Computed values

According to r²SCAN, LiFeSe$_{2}$ (space group I$\bar{4}$2d) has a m*$_{DOS}$,e of 1.89 m₀, an electron effective mass in the lightest direction of 1.79 m₀, a heaviest principal electron mass of 2.46 m₀, a vertical energy gap from the conduction band edge to the next band up of 0.30 eV, a density of states effective mass of holes m$_{dh}$ of 1.82 m₀ and a minimum eigenvalue of the hole effective-mass tensor of 0.98 m₀.
At the r2SCAN+rVV10 level, InGaS$_{3}$ (space group R3m) shows a m*$_{DOS}$,e of 0.19 m₀, an electron effective mass in the lightest direction of 0.19 m₀, a heaviest principal electron mass of 0.20 m₀, a vertical energy gap from the conduction band edge to the next band up of 1.80 eV, a density of states effective mass of holes m$_{dh}$ of 5.96 m₀ and a minimum eigenvalue of the hole effective-mass tensor of 0.89 m₀.
At the r²SCAN level, Cs$_{2}$RhH$_{5}$ (space group P4/mmm) shows a m*$_{DOS}$,e of 1.16 m₀, an electron effective mass in the lightest direction of 0.12 m₀, a heaviest principal electron mass of 4.90 m₀, a vertical energy gap from the conduction band edge to the next band up of 1.88 eV, a density of states effective mass of holes m$_{dh}$ of 18.48 m₀ and a minimum eigenvalue of the hole effective-mass tensor of 2.98 m₀.
According to r2SCAN+rVV10, Ca2AsI (space group R-3m) has a m*$_{DOS}$,e of 1.109 m₀, an electron effective mass in the lightest direction of 0.43 m₀, a heaviest principal electron mass of 0.476 m₀, a vertical energy gap from the conduction band edge to the next band up of 1.43 eV, a density of states effective mass of holes m$_{dh}$ of 2.449 m₀ and a minimum eigenvalue of the hole effective-mass tensor of 1.433 m₀.
At the r2SCAN+rVV10 level, NaAlSnS4 (space group I-4) shows a m*$_{DOS}$,e of 0.50 m₀, an electron effective mass in the lightest direction of 0.51 m₀, a heaviest principal electron mass of 0.57 m₀, a vertical energy gap from the conduction band edge to the next band up of 1.46 eV, a density of states effective mass of holes m$_{dh}$ of 11.13 m₀ and a minimum eigenvalue of the hole effective-mass tensor of 3.62 m₀.
According to r²SCAN, Si$_{2}$ON$_{2}$ (space group C2/c) has a m*$_{DOS}$,e of 1.15 m₀, an electron effective mass in the lightest direction of 0.55 m₀, a heaviest principal electron mass of 1.06 m₀, a vertical energy gap from the conduction band edge to the next band up of 1.76 eV, a density of states effective mass of holes m$_{dh}$ of 3.44 m₀ and a minimum eigenvalue of the hole effective-mass tensor of 0.72 m₀.
According to r2SCAN+U, wolframite-type FeVO$_{4}$ has a m*$_{DOS}$,e of 4.42 m₀, a minimum energy separation to the next conduction band for states near the CBM of 0.04 eV, an electron effective mass in the lightest direction of 2.00 m₀, a heaviest principal electron mass of 12.18 m₀, a vertical energy gap from the conduction band edge to the next band up of 0.32 eV and a density of states effective mass of holes m$_{dh}$ of 2.96 m₀.
According to r2SCAN+rVV10, NiCr2S4 (space group C2/m) has a m*$_{DOS}$,e of 1.07 m₀, an electron effective mass in the lightest direction of 0.44 m₀, a heaviest principal electron mass of 2.02 m₀, a vertical energy gap from the conduction band edge to the next band up of 1.19 eV, a density of states effective mass of holes m$_{dh}$ of 1.45 m₀ and a minimum eigenvalue of the hole effective-mass tensor of 0.27 m₀.
At the r2SCAN+rVV10 level, CrTeCl (space group P3m1) shows a m*$_{DOS}$,e of 1.30 m₀, an electron effective mass in the lightest direction of 1.13 m₀, a heaviest principal electron mass of 1.53 m₀, a vertical energy gap from the conduction band edge to the next band up of 0.71 eV, a density of states effective mass of holes m$_{dh}$ of 1.34 m₀ and a minimum eigenvalue of the hole effective-mass tensor of 0.51 m₀.
According to r2SCAN+rVV10, β-BiI has a m*$_{DOS}$,e of 0.38 m₀, an electron effective mass in the lightest direction of 0.11 m₀, a heaviest principal electron mass of 2.27 m₀, a vertical energy gap from the conduction band edge to the next band up of 0.63 eV, a density of states effective mass of holes m$_{dh}$ of 1.53 m₀ and a minimum eigenvalue of the hole effective-mass tensor of 0.52 m₀. When BiI (C2/m) is measured, the electron mass is 0.15 m_e (2.6e+18 carriers per cm³, in the basal plane, Shubnikov-de Haas cyclotron mass).
According to r2SCAN+rVV10, YP$_{12}$I$_{3}$ (space group P$\bar{1}$) has a m*$_{DOS}$,e of 0.39 m₀, an electron effective mass in the lightest direction of 0.11 m₀, a heaviest principal electron mass of 1.19 m₀, a vertical energy gap from the conduction band edge to the next band up of 0.27 eV, a density of states effective mass of holes m$_{dh}$ of 1.06 m₀ and a minimum eigenvalue of the hole effective-mass tensor of 0.11 m₀.
According to r2SCAN+rVV10, α-NaFeO2-type SrHfN$_{2}$ (space group R$\bar{3}$m) has a m*$_{DOS}$,e of 0.76 m₀, an electron effective mass in the lightest direction of 0.27 m₀, a heaviest principal electron mass of 0.29 m₀, a vertical energy gap from the conduction band edge to the next band up of 4.86 eV, a density of states effective mass of holes m$_{dh}$ of 0.93 m₀ and a minimum eigenvalue of the hole effective-mass tensor of 0.43 m₀.